Within vdW-DF, monoclinic AlB₂N₃ [C2/m] (P = 0.5 GPa) is found to have a calculated E_g^dir of 3.305 eV.

In the lab, unstrained AgInO2 (3-layer polytype, R-3m) shows a smallest direct gap of 3.0 eV (powder, diffuse reflectance). delafossite silver indium oxide [R3̄m] (-2% equibiaxial strain in (112̄0)) was studied in DFT-HSE06, where its calculated E_g^dir equals 2.706 eV, its strain energy per atom equals 10.44 meV/atom and its avg. in-plane stress (+ = tension) equals -5.577 GPa.